Simulation summary

PET-OMAD-S+D3(BJ) (machine-learned potential) gives monoclinic C28H16S2 (space group P2_1/c) (at 6 GPa) a cell volume per atom of 7.7 Å³ per atom. As measured, C28H16S2 (P21/c) at ambient pressure has a volume of 10.14 Å³/atom (113 K, diffraction).

PET-MAD-S 1.6 (machine-learned potential) predicts that orthorhombic ordered Ba0.5Ca0.5Al2Se2Te2 (space group C222) has a cell volume per atom of 31.0 Å³ per atom.

PET-MAD-S 1.6 (machine-learned potential) predicts that trigonal ordered Cs1.5Rb0.5KSb (space group P3m1) has a cell volume per atom of 50.4 Å³ per atom.

DFT (PBEsol) predicts that trigonal TiWAl10 (space group P312) has a cell volume per atom of 15.5 Å³ per atom.

SCAN+rVV10 gives tetragonal SrHfO3 (space group I4/mcm) (-0.75% uniaxial strain along [110]) a cell volume per atom of 13.3 Å³ per atom.

PET-OMAD-S (machine-learned potential) gives trigonal BaPbAu2As2 (space group P-3m1) (+0.8% biaxial strain in the (11-20) plane) a cell volume per atom of 25.0 Å³ per atom.

rev-vdW-DF2 predicts that trigonal GeBr2 (space group P-3m1) has a cell volume per atom of 29.4 Å³ per atom. In the lab, GeBr2 (P21/c) shows a volume of 30.49 Å³/atom (diffraction).

MACE-MPA-0 (machine-learned potential) gives trigonal LaZrPd2Ge2 (space group P-3m1) a cell volume per atom of 20.4 Å³ per atom.